wurtzite gallium phosphide (P63mc), ε = +2.4% along [11-20], all other strain components zero by GW (G0W0@LDA) -> computed smallest direct gap 1.816 eV [experimental value: GaP (P63mc): band gap = 2.19 eV (nanostructure, film, 10 K, photoluminescence excitation)]
Cu2SbBr (P3m1) by PET-OMat-S (machine-learned potential) -> lowest optical phonon at the zone centre (negative if imaginary) 38.96 cm⁻¹
HgMn (P4/mmm), cell parameters taken from PdHg by r2SCAN meta-GGA -> net moment 2.03 μB per atom
ordered W0.25Mo0.75S2 (P-6m2), -0.75% [11-20] uniaxial strain by PBE+D3(BJ) -> lattice constant a 3.148 Å, lattice constant c 24.19 Å, density 5.852 g/cm³, mean distance to the nearest neighbour 2.397 Å, shortest distance from W to its first shell of neighbours 2.403 Å, longest distance from W to its first shell of neighbours 2.409 Å
B2 CoFe (Pm-3m) by DFT (PBEsol) -> net moment 2.21 μB per atom [experimental value: saturation moment per atom = 2.35 μB (CuZn type, 0 K, ordered state)]
CaHfB4C4 (P4/m), on the lattice of CaTiB4C4 by DFT (PBEsol) -> mean distance to the nearest neighbour 1.716 Å, mean distance from the Hf site to its 16 nearest neighbours 2.572 Å
HfTiI8 (C2) by MACE-MPA-0+D3(BJ) (machine-learned potential) -> energy of formation -1.19 eV per atom
GaAl3N4 (P-4m2), -2.4% biaxial strain in the (110) plane by r2SCAN meta-GGA -> volume 10.4 Å³ per atom
ordered Hg0.5Zn0.5S (P3m1), (0001) biaxial strain, ε = -2.4% by Stillinger-Weber (force field) -> energy relative to the unstrained cell 10.45 meV/atom, mean in-plane stress, positive in tension -2.978 GPa
ordered In0.4Ga0.2Al0.4P (Cm) by mBJ (remark: doubtful) -> mean electron mass 0.19 electron masses
ZrCaCSe (P3m1) by DFT (PBE) -> energy of formation -0.49 eV per atom
Ru3Co5Si2Ge2 (Pmm2) by DFT (PBE) -> density 8.979 g/cm³, mean distance to the nearest neighbour 2.379 Å, lattice constant a 3.871 Å, lattice constant b 5.125 Å, lattice constant c 7.451 Å, mean distance from the Ru site to its first shell of neighbours 2.695 Å
ordered SnS0.25Se0.75 (P4/mmm) by vdW-DF -> volume 29.8 Å³ per atom
PdZrSe4 (P2/m) by DFT-LDA -> density of states within about 0.2 eV of the Fermi level 0.318 states/eV per atom
WTe2, sheet, +1% uniaxial strain in its plane, at right angles to a shortest lattice vector by DFT (PBE) -> transverse strain in the plane -0.328 %
Ca2H2ClBr (P4mm), (001) biaxial strain, ε = -2% by PBE+D3(BJ) -> energy relative to the unstrained cell 3.084 meV/atom, mean in-plane stress, positive in tension -1.406 GPa
MoTi (C2/m) by EAM (force field) -> volume 16.5 Å³ per atom
rock-salt ScN (Fm-3m), +2.4% uniaxial strain along [110] by DFT-LDA -> density of states within about 0.2 eV of the Fermi level 0.036 states/eV per atom, energy relative to the unstrained cell 7.628 meV/atom, uniaxial stress, positive in tension 9.464 GPa
Al6Se7 (P21/m), (100) biaxial strain, ε = +1% by DFT (PBE) -> energy relative to the unstrained cell 1.120 meV/atom, mean in-plane stress, positive in tension 0.897 GPa
Cu2NbTi (Pmm2) by RPBE -> volume 15.4 Å³ per atom
ScInN2 (R3m) by DFT (PBEsol) (remark: doubtful) -> mean electronic relative permittivity 7.255, long-wavelength refractive index (mean over directions) 2.693
Cr2SmLaO6 (Pmc21) by PBE+U -> volume 12.0 Å³ per atom
HfSiC2 (Cm) by PET-MAD-S 1.6 (machine-learned potential) -> bulk modulus 164 GPa
LuYF6 (P2/m) by PET-MAD-S 1.6 (machine-learned potential) (remark: without LO-TO splitting) -> top optical phonon 466 cm⁻¹
VZrHfN3 (P3m1) by SevenNet-0 (machine-learned potential) -> elastic constant C11 301.9 GPa, elastic constant C12 240.6 GPa, elastic constant C13 177.8 GPa, elastic constant C33 324.5 GPa, elastic constant C44 15.84 GPa
niobium arsenide (I41md) by DFT (PBE) -> volume 17.8 Å³ per atom [experimental value: volume = 17.39 Å³/atom (diffraction)]
VMn3Na2O8 (R-3m), pressurized to 2 GPa by DFT-LDA -> density of states within about 0.4 eV of the Fermi level 0.547 states/eV per atom, spin polarisation near the Fermi level -6.16 %, largest spin moment on one atom 2.582 μB
baddeleyite-type TaNO, +1.5% [100] uniaxial strain by DFT-LDA -> energy relative to the unstrained cell 2.349 meV/atom, uniaxial stress, positive in tension 5.072 GPa
ScGe (Cmcm) by DFT (PBE) -> energy of formation -0.83 eV per atom
Pb5Sn3Se7Te (Pm) by rev-vdW-DF2 -> mean distance from the Pb site to its first shell of neighbours 3.069 Å
Ge6SeTe5 (Cm), (001) biaxial strain, ε = -2% by r2SCAN meta-GGA -> mean electron mass 0.22 electron masses
ordered W0.5Mo0.5S1.5Se0.5 (P3m1), (0001) biaxial strain, ε = -2.25% by GFN1-xTB (tight binding) (remark: doubtful: it relaxed to a cell whose proportions differ from the given one's by over 8%) -> energy relative to the unstrained cell 11.93 meV/atom, mean in-plane stress, positive in tension -4.986 GPa